Task: estimate the DFT (r2SCAN) result for chalcopyrite AgInS2 [I-42d].
Answer: volume 24.6 Å³ per atom
Measurements on it find a volume of 24.16 Å³/atom (diffraction).

Task: estimate the PET-OMat-S (machine-learned potential) result for KGdTe2 [R-3m] (+1.6% uniaxial strain along [0001]).
Answer: volume 37.4 Å³ per atom
As measured, unstrained KGdTe2 (R-3m) has a volume of 35.66 Å³/atom (diffraction).